At the r²SCAN level, TiWSi4 (titanium tungsten silicide) (space group #38) ((001) biaxial strain, ε = -2.4%) shows a mean atomic volume of 13.7 Å3/atom. According to r²SCAN, rock-salt GeSe (space group Fm-3m) (at 1 GPa) has a mean atomic volume of 21.8 Å3/atom. In experiments on GeSe (Pnma) at ambient pressure, the volume is 22.91 Å³/atom (diffraction). According to MACE-MPA-0+D3(BJ) (machine-learned potential), WMo2S6 (space group Cm) (-1.5% uniaxial strain along [010]) has a mean atomic volume of 17.5 Å3/atom. According to GGA-PBE, MgSnO2 (magnesium tin oxide) (space group #105) has a mean atomic volume of 19.0 Å3/atom. According to GGA-PBEsol, ScInGaBN4 (space group #10) has a mean atomic volume of 12.8 Å3/atom. According to GGA-PBEsol, SnPb3C4 (tin lead carbide) (space group #156) has a mean atomic volume of 17.7 Å3/atom. At the SevenNet-l3i5 (machine-learned potential) level, intermetallic Cr2Au (space group #139) shows a mean atomic volume of 13.8 Å3/atom. At the DFT-LDA level, ordered PbS0.25Se0.75 (space group #25) (remark: doubtful) shows a mean atomic volume of 27.0 Å3/atom.